In the lab, ZnGeP2 (I-42d) shows a smallest direct gap of 2.37 eV (chalcopyrite, 300 K, A transition, pseudodirect material). Within evGW0@r2SCAN, chalcopyrite ZnGeP2 in I-42d is found to have a computed minimum direct band gap of 2.011 eV.
MgHgZn3Se5 in R3m (on the lattice of MgHgZn3S5) was studied in hybrid DFT (HSE06), where its computed minimum direct band gap equals 1.704 eV.
Within evGW0@r2SCAN, ZrGeO4 in I41md (on the lattice of ZrPbO4) is found to have a computed minimum direct band gap of 2.575 eV.
MgCu2Se2 in R-3m was studied in DFT-PBEsol, where its computed minimum direct band gap equals 0.201 eV.
Measurements on In0.6Al0.4P (alloy, P63mc) find a band gap of 2.23 eV (nanostructure, 300 K, photoluminescence). Within DFT (r2SCAN), ordered In0.6Al0.4P in I-4m2 (+1% biaxial strain in the (001) plane) is found to have a computed minimum direct band gap of 1.643 eV.
Experimentally, unstrained SnS2 (CdI2 type, P-3m1) has a smallest direct gap of 2.88 eV (single crystal, forbidden direct transitions, optical absorption). Within DD-r2SCANH, 4H-SnS2 in P63mc (+1.12% shear strain between [1-100] and [0001]) is found to have a computed minimum direct band gap of 2.620 eV.
Within evGW@r2SCAN, BaPtTeO6 in P312 is found to have a computed minimum direct band gap of 5.108 eV.
Within hybrid DFT (HSE06), InGa3P3Sb in P3m1 (+1.6% biaxial strain in the (11-20) plane) is found to have a computed minimum direct band gap of 0.233 eV, an energy relative to the unstrained structure of 6.082 meV/atom and an average in-plane stress (tensile positive) of 2.591 GPa.